Calculations on inverse Heusler AlCoMn2 with r2SCAN meta-GGA yield a maximum atom-resolved spin moment of 3.462 μ_B.
With HISS, we obtain for CuRh2O4 (copper rhodium oxide) in I41/amd a maximum atom-resolved spin moment of 0.827 μ_B. Experiment gives it an ordered moment of 0.56 μB (tetragonally distorted spinel, powder, for Cu, 4 K, neutron scattering).
Calculations on a gamma-manganese(IV) oxide(001) slab in C2/m (19.6 Å thin film) with GGA-PBEsol (remark: not the ground state) yield a maximum atom-resolved spin moment of 2.588 μ_B.
With GGA-PBEsol, we obtain for the (11-20) surface of CoAs2O6 in P-31m (4.8 Å film) (remark: not the ground state) a maximum atom-resolved spin moment of 2.427 μ_B.
Calculations on La2FeZnO6 in R-3 with r2SCAN meta-GGA yield a maximum atom-resolved spin moment of 3.442 μ_B.
Calculations on a neutral Rb vacancy in Rb2OsF6 in P-3m1 (27-atom cell) with r2SCAN+rVV10 (remark: doubtful: the cell's symmetry or starting geometry may have kept it from a lower structure) yield a maximum atom-resolved spin moment of 1.335 μ_B.
With HISS, we obtain for 9M-barium iridium trioxide a maximum atom-resolved spin moment of 0.706 μ_B.
With EV93, we obtain for Mg2PbMnO6 in R3 a maximum atom-resolved spin moment of 2.790 μ_B.
With HSE06 hybrid DFT, we obtain for a hydrogen-on-oxygen substitution (3-fold site) in M-yttrium orthotantalate (1 in every 16 substituted) (remark: doubtful: differences from other cells or methods may come from unequal k-meshes, smearings or other settings) a maximum atom-resolved spin moment of 0.369 μ_B.
With r2SCAN+D3(BJ)-ATM, we obtain for the (001) surface plane of TaTi2O6 (tantalum titanium oxide) in P42/mnm (8.9 Å thin film) a maximum atom-resolved spin moment of 0.486 μ_B.
Calculations on a double perovskite La2MnNiO6(010) slab in P21/c (5.4 Å thin film) with GGA-PBEsol yield a maximum atom-resolved spin moment of 2.610 μ_B.
Calculations on the (100) surface plane of TiHf2NbO8 (titanium hafnium niobium oxide) in Cmmm (10.1 Å thin film) with HSE06 hybrid DFT yield a maximum atom-resolved spin moment of 0.728 μ_B.
With r2SCAN meta-GGA, we obtain for MnFe3Se4 (manganese iron selenide) in P-42m a maximum atom-resolved spin moment of 3.868 μ_B.
Calculations on a sulfur-on-iodine substitution in CaI2 (calcium diiodide) in R-3m (1 in every 24 substituted) with rVV10 (remark: doubtful: differences from other cells or methods may come from unequal k-meshes, smearings or other settings) yield a maximum atom-resolved spin moment of 0.565 μ_B.
With HSEsol, we obtain for Pr2O2Te (praseodymium oxytelluride) in I4/mmm a maximum atom-resolved spin moment of 1.869 μ_B.
With GAM, we obtain for ZnV2O4 (zinc vanadium oxide) in R3m a maximum atom-resolved spin moment of 1.989 μ_B. In experiments on ZnV2O4 (phase not stated), the ordered moment is 0.8 μB (for V, 4.2 K).